PW91 gives trigonal BGaP2 (P3m1) (ε_biax = -1% in the (0001) plane) a volume per atom of 16 A^3/atom.
SevenNet-l3i5+D3(BJ) (machine-learned potential) predicts that rhombohedral Li2Mn3NiO8 (R-3m) (ε_biax = +1% in the (0001) plane) (remark: not the ground state) has a volume per atom of 10 A^3/atom.
WC gives tetragonal Cu2O6P2Sr (I4/mcm) a volume per atom of 13 A^3/atom.
PET-OMat-S (machine-learned potential) gives orthorhombic AlGaInN3 (Imm2) a volume per atom of 11 A^3/atom.
PBEsol gives TaMo (Pm-3m) a volume per atom of 16 A^3/atom.
PET-OMAD-S+D3(BJ) (machine-learned potential) predicts that orthorhombic B3InN2P2 (Pmm2) has a volume per atom of 13 A^3/atom.
PET-OMat-S (machine-learned potential) predicts that tetragonal CrO6Sr2Ti (P4/mmm) has a volume per atom of 12 A^3/atom.
As measured, unstrained CsH2O4P (P21/m) has a volume of 14.67 Å³/atom (diffraction). PET-MAD-S 1.6 (machine-learned potential) predicts that monoclinic CsH2O4P (P21/m) (-1.5% [001] uniaxial strain) has a volume per atom of 14 A^3/atom.
PBEsol predicts that rhombohedral COV2 (R-3m) has a volume per atom of 9 A^3/atom.
In experiments on O3Y2 (Ia-3), the volume is 14.87 Å³/atom (diffraction). MACE-MPA-0+D3(BJ) (machine-learned potential) gives hexagonal O3Y2 (P6/mmm) (P-62m symmetry prior to optimization) a volume per atom of 19 A^3/atom.
PBE gives GeSiC2 (P3m1) a volume per atom of 11 A^3/atom.
Experimentally, ScN (Fm-3m) has a volume of 11.39 Å³/atom (diffraction). r2SCAN gives rock-salt ScN (Fm-3m) a volume per atom of 11 A^3/atom.
PET-OMat-S (machine-learned potential) gives orthorhombic Ni3Pd3Sn2 (Pmm2) a volume per atom of 15 A^3/atom.
PBEsol+D3(BJ) predicts that monoclinic ordered Hg0.5Zn0.5Te (C2/m) has a volume per atom of 28 A^3/atom.
PET-MAD-S 1.6 (machine-learned potential) predicts that orthorhombic ordered In0.5Ga0.5Se (I222) (ε_biax = -1% in the (001) plane) has a volume per atom of 26 A^3/atom.
PBE+D3(BJ) gives trigonal ordered SnS1.25Se0.75 (P3m1) (ε_biax = +1% in the (0001) plane) a volume per atom of 24 A^3/atom.
Experimentally, LiO3Ta (R3c) has a volume of 10.57 Å³/atom (293 K, diffraction). PBE predicts that ferroelectric LiO3Ta (R3c) has a volume per atom of 11 A^3/atom.
MACE-MPA-0 (machine-learned potential) predicts that HgMgSeTe (R3m) has a volume per atom of 32 A^3/atom.
PET-OMat-S (machine-learned potential) gives cubic IrMo3 (Pm-3n) a volume per atom of 15 A^3/atom.
PET-OMAD-S (machine-learned potential) gives In2AlAs3 (Cc) (-2% biaxial strain in the (010) plane) a volume per atom of 26 A^3/atom.
In the lab, BaFe2P2 (I4/mmm) shows a volume of 18.35 Å³/atom (diffraction). PBEsol gives tetragonal BaFe2P2 (I4/mmm) a volume per atom of 17 A^3/atom.
Measurements on unstrained CSi (R3m) find a volume of 10.33 Å³/atom (diffraction). WC predicts that 4H-CSi (ε_biax = +1.2% in the (0001) plane) has a volume per atom of 11 A^3/atom.
MACE-MPA-0 (machine-learned potential) predicts that cubic Ni2RuSi (Fm-3m) has a volume per atom of 12 A^3/atom.
LDA predicts that monoclinic ordered Sn0.75Ge0.25O (Cm) (under an applied pressure of 2 GPa) has a volume per atom of 15 A^3/atom.
rev-vdW-DF2 gives trigonal ordered MoS1.5Se0.5 (P3m1) a volume per atom of 19 A^3/atom.
SevenNet-0 (machine-learned potential) predicts that tetragonal Ba2O6TiV (P4/mmm) (+2% [001] uniaxial strain) has a volume per atom of 13 A^3/atom.
PBE predicts that CrB-type GeY has a volume per atom of 23 A^3/atom.
r2SCAN+D3(BJ) gives rhombohedral AsBBiIn (R3m) a volume per atom of 24 A^3/atom.
MACE-MPA-0 (machine-learned potential) gives CuAu-ordered InGaSb2 (P-4m2) a volume per atom of 33 A^3/atom.
LAK predicts that cubic BiGaO6Sr2 (Fm-3m) has a volume per atom of 13 A^3/atom.
PBE gives hexagonal ordered Zr2Al0.5In0.5 (P-6m2) a volume per atom of 22 A^3/atom.
PBEsol gives monoclinic ordered ZnS0.1Se0.8Te0.1 (Cm) (ε_biax = -3% in the (001) plane) a volume per atom of 22 A^3/atom.